Cu5 Pd1 Y6 in Cmmm, #65; r2SCAN; theoretical bandgap energy 0.00 eV
In3 Pd7(110) surface in C2/m, #12, thickness t = 7.8 Å; HSE06; theoretical bandgap energy 0.00 eV
PbSi4Ge4C in P1; r2SCAN; theoretical bandgap energy 0.00 eV
Cl2 Li1(100) surface in P-1, #2, thickness t = 14.0 Å; HSE06; theoretical bandgap energy 4.27 eV
Al1 Ca6 Ga2 La3 N3 in C2/m, #12; PBEsol; theoretical bandgap energy 0.00 eV
CoCu3Sn6 in P21/c; PBEsol; theoretical bandgap energy 0.00 eV
Sb6 Se2 Te7 in Cm, #8, free-standing 2D crystal, 2L; LDA; theoretical bandgap energy 0.41 eV
Ir6 Mg5 Ti1 in Immm, #71; HISS; theoretical bandgap energy 0.00 eV
Ni5 Pd1(10-10) surface in P-62m, #189, thickness t = 15.1 Å; v2-sregTM; theoretical bandgap energy 0.00 eV
Al3 Co1 Cu2 Sc2 Zr1(010) surface in Amm2, #38, thickness t = 22.6 Å; HISS; theoretical bandgap energy 0.00 eV
Cd1 Cu4 S4 Se4 Si2 Zn1 in P1, #1; B3LYP; theoretical bandgap energy 2.26 eV
Ir1 Rh1 W1, thin (010)-oriented layer, approximately 9 Å thick, indexed in the ordered unit cell, with Ru on the outermost Ir sites; HSE06; theoretical bandgap energy 0.00 eV
Au1 Ir2 Zn3 in P2/m, #10; vdW-DF-C09; theoretical bandgap energy 0.00 eV
Ti4Nb4Rh in I4/mmm, (100) surface, 9.6 Å film; HISS; theoretical bandgap energy 0.00 eV
Au2 C1 N1 V4 in P-3m1, #164; HSE06; theoretical bandgap energy 0.00 eV
Y6Al2C in Fm-3m, (111) surface, 5.5 Å film; HISS; theoretical bandgap energy 0.00 eV
Al1 Au1 Ti1 in I4mm, #107; v2-sregTM; theoretical bandgap energy 0.00 eV
Ca3RhSn3 in C2/m, (001) surface, 14.2 Å film; HSE06; theoretical bandgap energy 0.00 eV
Ge1 Ir2 La1 P1(100) surface in P4/nmm, #129, thickness t = 6.2 Å; r2SCAN; theoretical bandgap energy 0.00 eV
Ni1 Pd2, thin (001)-oriented layer, approximately 12 Å thick, {110} in cubic notation, with platinum replacing the outermost palladium; HSE06; theoretical bandgap energy 0.00 eV
Nb1 Ni2 Ti1 Zn2(11-20) surface in P-3m1, #164, thickness t = 8.5 Å; PBEsol; theoretical bandgap energy 0.00 eV
Ag1 P2 Sc1 Se6 in P-31c, #163, free-standing 2D crystal, 3L; TASK (remark: doubtful: the cell may not be fully relaxed); theoretical bandgap energy 2.33 eV
CsHS2O7 in P-1, (001) surface, 8.6 Å film; TASK (remark: doubtful); theoretical bandgap energy 7.38 eV
Cs2SnBr4I2 in I4/mmm, (100) surface, 11.9 Å film; HSE12; theoretical bandgap energy 2.51 eV; vs experiment: Cs2SnBr4I2 (alloy, Fm-3m): optical gap = 1.63 eV (film, UV-vis-NIR absorption edge)
As1 Ge3 P2 in C2/m, #12; GLLB-SC; theoretical bandgap energy 0.92 eV
Hg1 S2 Zn1(11-20) surface in R3m, #160, thickness t = 7.9 Å; r2SCAN; theoretical bandgap energy 1.74 eV
Ir1 Pt1 Si1(110) surface in F-43m, #216, thickness t = 9.9 Å; HISS+SOC; theoretical bandgap energy 0.00 eV
Ba1 Ca4 Sr2 in P3m1, #156; HSE06; theoretical bandgap energy 0.00 eV
Br4 Mn1 Pb1 in P2/m, #10, free-standing 2D crystal, 1 monolayer; HSE06+D3; theoretical bandgap energy 3.91 eV
Hf2Pt2AlSb in I-42d; PBE0; theoretical bandgap energy 2.00 eV
SrIn2S4 in I422; PBEsol+D3(BJ); theoretical bandgap energy 2.08 eV
C2 Nb3 P2 Ti1(11-20) surface in P3m1, #156, thickness t = 4.9 Å; r2SCAN; theoretical bandgap energy 0.00 eV